First-principles data

Ti2Sn2SSe7, sheet, on the lattice of Zr2Sn2SSe7 by PBE (remark: doubtful) → WF 5.83 eV
ZnTe (zinc telluride) (#194) by PET-OMat-S (machine-learned potential) → formation energy per atom -0.16 eV/atom [experiment: ZnTe (F-43m): formation enthalpy -28.1 kcal/mol (298 K)]
ordered Hf$_{0.5}$Zr$_{0.5}$O$_{2}$ (#115) by PBEsol → total (electronic + ionic) dielectric constant 55.3 [experiment: Hf0.5Zr0.5O2 (alloy): static permittivity 61 (10 nm film, 1 kHz, zero bias, oxygen-deficient (0.1 s ozone dose), mixed orthorhombic/tetragonal, small-signal capacitance)]
MoC (P3m1) by PBE (remark: doubtful: it includes the strain energy of another functional's geometry) → formation energy per atom 0.17 eV/atom [experiment: MoC (phase not stated): formation enthalpy -2 kcal/mol (298 K)]
Mg$_{5}$CuO$_{6}$ (#12) by PBE → average distance from the Cu site to its 6 nearest neighbors 2.167 Å
beta-Ge3N4 (P63/m), started as P63/m by PBE → volume per atom 12.7 A^3/atom
rhombohedral Mn<sub>2</sub>YO<sub>4</sub> (R-3m, no. 166) by PBE → formation energy per atom -2.14 eV/atom
TiNbRu4IrAl3 (Amm2), -0.75% biaxial strain in the (100) plane by r2SCAN (remark: doubtful) → density of states within about 0.2 eV of the Fermi energy 0.345 states/eV per atom
CaCr$_{2}$PAs (#156), under 4 GPa by PET-OMat-S (machine-learned potential) → volume per atom 17.1 A^3/atom
Ba2RuNbO6 (P4/mmm), +3% biaxial strain in the (110) plane, other dimensions held by LDA (VWN) → density of states within about 0.2 eV of the Fermi energy 0.433 states/eV per atom, spin polarization near E$_{F}$ -4.92 %, max. atomic spin moment m$_{s}$ 0.443 μB
GaBNAs (#187), -1% uniaxial deformation along [11-20] by LDA → frequency of the lowest Γ-point optical mode (negative values denote imaginary frequencies) 33.33 cm⁻¹
La$_{2}$O$_{2}$Se (lanthanum oxyselenide) (#164), (0001) biaxial strain, ε = -3% by PBE → frequency of the lowest Γ-point optical mode (negative values denote imaginary frequencies) 99.48 cm⁻¹
WTiO4 (Cmmm) by r2SCAN (remark: doubtful: it includes the strain energy of another functional's geometry) → formation energy per atom -2.62 eV/atom
Na (sodium) (#12) by PBEsol → crystal density 1.051 g/cm^3, a-axis length 6.457 Å, cell length b 3.718 Å, conventional-cell β 103.7 degrees [experiment: Na (Im-3m): density 970 kg/m³, or 0.97 g/cm³ (at STP)]
YSc4InN6 (Cm), -4.5% uniaxial strain along [010] by PBEsol → direction-averaged hole mass m$_{h}$ (harmonic mean) 0.603 m_e, strain energy 27.85 meV atom⁻¹, uniaxial stress (+ tensile, − compressive) -17.25 GPa
ordered TiPdGe$_{0.5}$Si$_{0.5}$ (#31) by PBE (remark: doubtful: the average over energy may be far from the value at the Fermi level itself, and can even change the other way) → density of states within about 0.4 eV of the Fermi energy 0.497 states/eV per atom
cubic caesium lead iodide, under 3 GPa by PBE → volume per atom 45.4 A^3/atom [experiment: CsPbI3 (Pnma) at ambient pressure: volume 47.46 Å³/atom (295 K, diffraction)]
antifluorite potassium telluride, (110) biaxial strain, ε = +0.5% by PBE → crystal density 2.429 g/cm^3, mean NN distance 3.569 Å, minimum first-shell distance around Te 3.569 Å, distance from tellurium to the furthest atom in its first coordination sphere 3.582 Å, strain perpendicular to the (110) plane -0.396 % [experiment: unstrained K2Te (fluorite, Fm-3m): density 2.51 g/cm³ (X-ray)]
A7 antimony, +2.4% uniaxial deformation along [0001] by PBE (remark: doubtful) → unit-cell edge length c 11.73 Å [experiment: unstrained Sb (rhombohedral, R-3m): a = 4.307, c = 11.273 Å (hexagonal axes)]
SrAl$_{2}$ZrO$_{6}$ (#155) by PBE → formation energy per atom -3.00 eV/atom
Pb$_{2}$Bi (#191) by PET-OMAD-S (machine-learned potential) → frequency of the lowest Γ-point optical mode (negative values denote imaginary frequencies) -38.22 cm⁻¹
MgZn$_{2}$O$_{3}$ (#44) by mBJ → average electron effective mass 0.38 m_e
GaVSn2 (R3m), on the lattice of GaVGe2 by rev-vdW-DF2 → mean NN distance 2.690 Å, average first-shell bond length around the Sn site 2.930 Å
Al$_{3}$BN$_{4}$ (#36) by PBE → a-axis length 6.030 Å, cell length b 10.42 Å, unit-cell edge length c 4.763 Å, crystal density 3.281 g/cm^3, mean NN distance 1.740 Å
Ca$_{2}$Pd$_{2}$Ge (#43), (100) in-plane biaxial strain of +1%, no out-of-plane cell relaxation by CHGNet 0.3.0 (machine-learned potential) → strain energy 1.484 meV atom⁻¹, mean biaxial stress (tension positive) 1.027 GPa
InGa$_{2}$Al$_{3}$P$_{6}$ (#8) by PBEsol → calculated E$_{gap}$ 1.39 eV
Nb3W2Mo (P3m1), -0.8% uniaxial strain along [11-20] by PET-OMat-S (machine-learned potential) → volume per atom 17.0 A^3/atom
Pb$_{3}$HfZr$_{2}$O$_{9}$ (#65) by PBEsol (remark: doubtful) → average electron effective mass 0.27 m_e
1T-NiTe2 (P-3m1), -1% biaxial strain in the (0001) plane by PBE+D3(BJ) → volume per atom 21.5 A^3/atom [experiment: unstrained NiTe2 (P-3m1): volume 22.94 Å³/atom (diffraction)]
Rb2TaNbO6 (Fm-3m) by PBE → Voigt-Reuss-Hill Poisson ratio ν$_{VRH}$ 0.224, longitudinal acoustic velocity (polycrystalline average) 7.117 km/s, v$_{t}$ (polycrystal) 4.245 km/s, Debye temperature (elastic) 587.9 K
Pb$_{2}$ZrSnO$_{6}$ (#123) by PBE → frequency of the lowest Γ-point optical mode (negative values denote imaginary frequencies) -120.5 cm⁻¹
YScTi$_{2}$O$_{6}$ (#164) by PBE → net spin moment 0.11 μB per atom